Within DFT (PBEsol), Cd3Sn2SSe4 (R3m) is found to have a V/N of 23 Å^3/atom.
K2ScRuO6 (Amm2) (on the lattice of K2TiRuO6) was studied in PBEsol+DMFT, where its largest paramagnetic-state d-shell local moment at long times equals 0.318 μB, its maximum instantaneous local moment of a d shell equals 1.679 μB and its effective mass enhancement equals 1.116.
Experimentally, unstrained Bi2SeO5 (Aem2) has a volume of 15.91 Å³/atom (293 K, diffraction). Within r2SCAN+D3(BJ), α-Bi2SeO5 (uniaxial [001] strain of +1.6%) is found to have a V/N of 16 Å^3/atom.
PbSi4C (Imm2) was studied in optB88-vdW, where its average DOS within approximately ±0.2 eV of the Fermi level equals 0.274 states/eV per atom.